Simulation summary

tetragonal divanadium hydride in I4_1/amd, (100) in-plane biaxial strain of +1% / PET-MAD-S 1.6 (machine-learned potential) / strain energy: 1.922 meV atom⁻¹ / mean in-plane normal stress in the tension-positive convention: 3.205 GPa
V2SSeTe2 in P3m1 / rev-vdW-DF2 / cell volume per atom: 21.5 A^3/atom
tetragonal InGa2B2P5 in I-4m2, (001) in-plane biaxial strain of -1% / DFT-PBEsol / strain energy: 2.173 meV atom⁻¹ / mean in-plane normal stress in the tension-positive convention: -1.905 GPa
trigonal MgB2Br8 in P-3m1 / PBE+D3(BJ) / lowest zone-center optical phonon frequency (negative if imaginary): -53.04 1/cm / direction-averaged optical dielectric constant: 3.602 / long-wavelength index of refraction (isotropic average): 1.898 / signed birefringence (nε − nω): -0.120
hexagonal silicon(IV) sulfide in P6_222 / DFT-PBEsol (remark: without LO-TO splitting) / top zone-centre optical mode: 569 1/cm; vs experiment: SiS2 (bulk chain structure of edge-sharing tetrahedra, Ibam): highest zone-centre phonon = 630 cm⁻¹ (Raman)
monoclinic GeSi2N4 in Cc, uniaxial [001] strain of -3% / GFN1-xTB (tight binding) / strain energy: 9.114 meV atom⁻¹ / uniaxial stress (+ tensile, − compressive): -8.968 GPa
cubic sodium tetrathioarsenate in I-43m / MACE-MPA-0+D3(BJ) (machine-learned potential) / Hill shear modulus: 11.85 GPa / aggregate Young's modulus Y (VRH): 31.58 GPa / C11: 57.61 GPa / C12: 18.24 GPa / C44: 8.33 GPa / Voigt-Reuss-Hill Poisson ratio ν_VRH: 0.332
L10 NiCu / PW91 / average Fermi velocity: 2.825 10⁵ m/s
wurtzite MgO in P63mc, at 3 GPa / DFT-PBEsol / harmonic mean of the directional hole effective masses: 0.844 mₑ
monoclinic HfTiGeSi3 in C2, +2.4% (001) biaxial strain, out-of-plane dimension fixed / PW91 / density of states within about 0.2 eV of the Fermi energy: 0.359 states/eV per atom
mohite (dicopper tin trisulfide), (100) in-plane biaxial strain of -0.8% / DFT-PBEsol / length of lattice vector a: 6.626 Å / unit-cell parameter b: 11.33 Å / unit-cell edge length c: 6.567 Å / density ρ: 4.887 g/cm3 / nearest-neighbor distance averaged over all atoms: 2.287 Å / minimum distance from Sn to its nearest neighbors: 2.406 Å; vs experiment: Cu2SnS3 (Cc): a = 6.653, b = 11.537, c = 6.665 Å (single crystal, single-crystal X-ray diffraction, on the paper's own axes); unstrained Cu2SnS3 (monoclinic, Cc): density = 4.708 g/cm³ (X-ray density)
monoclinic SnSi4 in Cm, (010) in-plane biaxial strain of -1% / MACE-MPA-0 (machine-learned potential) / strain energy: 2.161 meV atom⁻¹ / mean in-plane normal stress in the tension-positive convention: -1.489 GPa